Simulation summary

- InGa2AlSb4 (space group P1): DFT (PBE) cell volume per atom 31.7 Å^3/atom
- carborundum (space group P3m1, no. 156): DFT-LDA cell volume per atom 10.3 Å^3/atom [measured: SiC (R3m): volume = 10.36 Å³/atom (diffraction)]
- platinum disulphide, ultrathin sheet, cell parameters taken from PtSe2: HSE06 hybrid DFT ionization energy 6.83 eV
- tantalum monophosphide (space group P-6m2, no. 187): DFT (PBEsol) cell volume per atom 15.5 Å^3/atom
- YLuSe2F2 (space group R-3m), -1.6% biaxial strain in the (0001) plane: DFT (PBE) softest optical mode frequency at q = 0 (negative if unstable) 44.37 cm-1, average high-frequency dielectric constant 5.730
- TaWMo (space group Fmm2, no. 42), -3% uniaxial strain parallel to [100]: DFT (PBE) maximum distance from Mo to its first-shell neighbors 2.792 Å, avg. transverse strain εT 0.929 %
- Ta3V7Ge6 (space group P-62m, no. 189): DFT (PBEsol) length of lattice vector a 7.358 Å, c 4.941 Å, density 9.572 g cm⁻³, ⟨dNN⟩ 2.512 Å
- B5P3As2 (space group R3m), -3% uniaxial strain along [0001]: DFT (PBEsol) static dielectric constant 9.7
- Sb2Se2Te (space group R-3m, no. 166), uniaxial [1-100] strain of -1.5%, laterally clamped: PBE+D3(BJ) (remark: doubtful: the gap is so narrow that the bands may be crossed or inverted) theoretical band gap 0.10 eV
- Pb3SnS4 (space group Cmmm, no. 65): DFT (PBE) cell volume per atom 26.6 Å^3/atom
- MnPdF4 (space group Cmmm, no. 65), ↑↓↑↓ spin stacking of (110) planes: DFT (PBEsol) net magnetization 0.00 Bohr magnetons per atom
- In5GaP6 (space group P3m1, no. 156): GFN1-xTB (tight binding) bulk modulus K 69 GPa
- ordered Ga0.5Al0.5P (space group R3m, no. 160), sheared by +1.2% between the [0001] and [1-100] axes: DFT (PBEsol) directional harmonic mean hole mass ⟨1/mh*⟩⁻¹ 0.284 m0, E_strained − E_unstrained 0.361 meV atom⁻¹, σ_shear 0.468 GPa
- W3Se5S, ultrathin sheet: HSE06@PBE (remark: doubtful) ionization energy 5.23 eV
- cobalt diarsenide (space group Pnnm, no. 58), +2% uniaxial strain parallel to [100]: DFT (PBE) density of states N(E) averaged over approximately EF ± 0.2 eV 0.352 states/eV per atom, E_strained − E_unstrained 3.328 meV atom⁻¹, uniaxial stress (tension positive) 3.497 GPa
- silicon(IV) oxide (space group I41/amd, no. 141): DFT (PBE) (remark: doubtful: it includes the strain energy of another functional's geometry) energy difference ΔE with respect to the P3221 phase 233.0 meV atom⁻¹
- Ba2YCu5S6 (space group C2/m, no. 12): MACE-MPA-0 (machine-learned potential) softest optical mode frequency at q = 0 (negative if unstable) 51.98 cm-1
- potassium hexabromoselenate(IV) (space group Fm-3m, no. 225), -0.5% uniaxial strain parallel to [110]: DFT (PBE) E_strained − E_unstrained 0.051 meV atom⁻¹, uniaxial stress (tension positive) -0.076 GPa
- In2SiGeO7 (space group Cm, no. 8): r2SCAN meta-GGA ΔEf -2.20 eV per atom
- Cs3ZnCl5 (space group I4/mcm, no. 140): DFT (PBEsol) electron effective mass m* 0.42 m0
- CuAu-ordered Ga2PAs (space group P-4m2), +0.8% biaxial strain in the (001) plane: MACE-MPA-0 (machine-learned potential) cell volume per atom 22.4 Å^3/atom
- Pt3Cu4Al5 (space group Cmm2, no. 35), cell parameters taken from Co3Cu4Al5: DFT (PBEsol) ⟨dNN⟩ 2.398 Å, Pt-site bond distance averaged over the first neighbor shell 2.475 Å
- RbAuSe (space group Cmcm, no. 63), (100) biaxial strain, ε = +1.6%: PET-OMat-S (machine-learned potential) (remark: doubtful: it relaxed to a cell whose proportions differ from the given one's by over 8%) E_strained − E_unstrained 1.426 meV atom⁻¹, mean in-plane stress σ∥ (positive = tensile) 0.368 GPa
- IrCuAl (space group C2/m, no. 12), P = 2 GPa: r2SCAN meta-GGA length of lattice vector a 8.678 Å, cell parameter along the b axis 4.201 Å, c 5.005 Å, density 11.97 g cm⁻³, ⟨dNN⟩ 2.496 Å, minimum first-shell distance around Ir 2.499 Å
- WVS4 (space group P-6m2, no. 187), sheared by +4.5% between the [0001] and [11-20] axes: DFT (PBEsol) theoretical band gap 0.00 eV
- CsInO2 (space group P63/mmc, no. 194): r²SCAN+D4 directional harmonic mean hole mass ⟨1/mh*⟩⁻¹ 0.979 m0
- Ruddlesden-Popper Sr2TiO4 (space group I4/mmm), +2% biaxial strain in the (110) plane: PW91 (remark: doubtful) electron effective mass m* 0.64 m0
- ordered Ga0.25Al0.75N (space group P-43m, no. 215): revTPSS theoretical band gap 3.33 eV [measured: Ga0.25Al0.75N (alloy, P63mc): band gap = 5.2 eV (film, doped, 295 K, photoluminescence)]
- tin(IV) oxide (space group P6222, no. 180): revPBE cell volume per atom 23.3 Å^3/atom [measured: SnO2 (P42/mnm): volume = 11.92 Å³/atom (diffraction)]
- Pb4SnS3Te2 (space group I4mm), -1.5% biaxial strain in the (001) plane: DFT-LDA out-of-plane strain normal to (001) 0.713 %
- ordered Hf0.25Zr0.75O2 (space group Amm2, no. 38), (010) biaxial strain, ε = -1%: r2SCAN meta-GGA maximum distance from O to its first-shell neighbors 2.602 Å, out-of-plane strain normal to (010) 0.792 %
- ordered PtGe0.5Si0.5 (space group P21/m, no. 11), +1.5% biaxial strain parallel to (010), zero out-of-plane strain: DFT (PBE) theoretical band gap 0.00 eV